{"compound": "beta-silicon carbide", "system": "at 2 GPa", "method": "DFT-PBEsol", "bulk modulus B0 [GPa]": 230, "experiment": "SiC (3C zinc blende, F-43m) at ambient pressure: bulk modulus = 237 GPa (powder XRD in diamond anvil cell)"}
{"compound": "Na2O", "space_group": "Fm-3m", "system": "at 7.5 GPa", "method": "PET-OMAD-S (machine-learned potential)", "bulk modulus B0 [GPa]": 78, "experiment": "Na2O (Fm-3m) at ambient pressure: bulk modulus = 55.6 GPa (synchrotron powder X-ray diffraction in a diamond anvil cell)"}
{"compound": "intermetallic RuWMo2", "space_group": "Fm-3m, cubic", "method": "PET-MAD-S 1.6 (machine-learned potential)", "bulk modulus B0 [GPa]": 208}
{"compound": "β-tin silicon", "space_group": "I41/amd, tetragonal", "method": "GFN1-xTB (tight binding)", "bulk modulus B0 [GPa]": 119, "experiment": "Si (Fd-3m): bulk modulus = 97.7 GPa"}
{"compound": "calcium lead selenide CaPb3Se4", "space_group": "Pm-3m, cubic", "method": "DFT-PBEsol", "bulk modulus B0 [GPa]": 54}
{"compound": "CsCl-type YAg", "method": "DFT (LDA)", "bulk modulus B0 [GPa]": 82, "experiment": "bulk modulus = 70.1 GPa (single crystal, from measured single-crystal elastic constants)"}
{"compound": "FeSi-type TcSi", "method": "PET-OMAD-S (machine-learned potential)", "bulk modulus B0 [GPa]": 229}
{"compound": "m-hafnium oxide", "method": "PET-OMAD-S (machine-learned potential)", "bulk modulus B0 [GPa]": 193, "experiment": "bulk modulus = 195 GPa (X-ray diffraction under pressure)"}